Calculated properties

CsCl-type TiFe by PBE (remark: doubtful: it includes the strain energy of another functional's geometry) => heat of formation -0.42 eV atom⁻¹ [measured: formation enthalpy -45 kJ/mol (at 298 K, by solution calorimetry)]
Cs4PBr (R-3m, rhombohedral) by PBE => heat of formation -0.73 eV atom⁻¹
Ba2LaCu2TlO7 (Pmm2) by PBE => DOS near EF (about ±0.4 eV) 0.160 states/eV per atom
ZrPtGe2 (Pmn2_1, orthorhombic), (100) face, 6.2 Å thick film by PBE => DOS near EF (about ±0.2 eV) 0.504 states/eV per atom